Computed values

| Compound | Symmetry | System | Functional | Remark | Cell volume per atom [A^3/atom] | experiment |
|---|---|---|---|---|---|---|
| NaIrS2 | R-3m | - | PET-OMAD-S (machine-learned potential) | - | 17.5 | - |
| YPtAs | P-6m2 | - | PBEsol+SOC | - | 19.7 | - |
| Y2Lu3Mg | P4/mmm, No. 123 | - | vdW-DF2 | - | 30.1 | - |
| ScLaCa2 | P4mm, No. 99 | - | LDA | - | 32.3 | - |
| Mo2TiSiC2 | P63/mmc, No. 194 | - | HSE06 | - | 11.5 | - |
| PbCdS2 | R3m, No. 160 | - | r2SCAN+SOC | - | 29.7 | - |
| AgAu2Cu2 | C2/c, No. 15 | (001) plane strained biaxially by +0.75% | PBEsol | - | 14.9 | - |
| GaZnNi | P42/mmc, No. 131 | - | TM | - | 14.5 | - |
| TaSr2NO3 | Cmcm, No. 63 | - | MACE-MPA-0 (machine-learned potential) | - | 15.1 | - |
| Zn3Se2Te | Imm2, No. 44 | - | Stillinger-Weber (force field) | - | 24.7 | - |
| γ-Nb4N3 | I4/mmm, No. 139 | - | r2SCAN+D3(BJ)-ATM+SOC | - | 11.8 | - |
| AgBC4N4 | P-43m | +1.5% uniaxial strain along [111] | PBEsol | - | 18.4 | - |
| AuGeAs2 | C2/m | - | MACE-MPA-0 (machine-learned potential) | - | 21.0 | - |
| GaMn2Cr | Fm-3m, No. 225 | (001) plane strained biaxially by -1.2% | PET-OMat-S (machine-learned potential) | - | 11.8 | - |
| FeMn2CrTa2 | C2/m, No. 12 | - | PET-OMat-S (machine-learned potential) | - | 13.2 | - |
| Co2Si | P-62m, No. 189 | - | rMS-RPBEl | - | 11.1 | Co2Si (Pnma): volume = 10.89 Å³/atom (diffraction) |
| CuTl3P2Te2 | P-4m2 | - | HISS | - | 28.7 | - |
| GeSH2 | Cm | - | r2SCAN+rVV10 | doubtful: it relaxed to a cell whose proportions differ from the given one's by over 8% | 19.2 | - |
| In2Sn5TiO2 | I4/mmm, No. 139 | - | PBEsol | - | 22.3 | - |
| Sr4AgLi3As4 | I-42m, No. 121 | - | HSE06 | - | 23.7 | - |
| Sr4Te3 | R-3m, No. 166 | [11-20] axis strained uniaxially by -2% | PET-MAD-S 1.6 (machine-learned potential) | - | 41.5 | - |
| C16 FeZr2 | - | - | PBEsol | - | 18.0 | volume = 19.01 Å³/atom (diffraction) |
| Si2GeC | Cm, No. 8 | - | HSE06 | - | 15.8 | - |
| Lu2B | Fm-3m, No. 225 | - | HSE03 | - | 20.5 | - |
| RhAcH6 | R-3m, No. 166 | (0001) plane strained biaxially by -2% | r²SCAN | - | 9.9 | - |
| GaInLi2Te4 | I-4, No. 82 | 8 GPa | r²SCAN | - | 26.3 | - |
| Hg2OTe | I-42d | - | LDA | - | 23.8 | - |
| Pb5Sn3O12 | P1, No. 1 | - | PBEsol | - | 14.7 | - |
| GaIn2AlN4 | I-4 | - | r²SCAN | - | 13.0 | - |
| K2CaCdBi2 | P-4m2 | - | SCAN+rVV10 | - | 35.3 | - |
| Ga2Mg | P6/mmm, No. 191 | - | r²SCAN | - | 18.0 | Ga2Mg (P63/mmc): volume = 19.01 Å³/atom (diffraction) |
| rock-salt SiTe | - | - | rev-vdW-DF2 | - | 24.6 | - |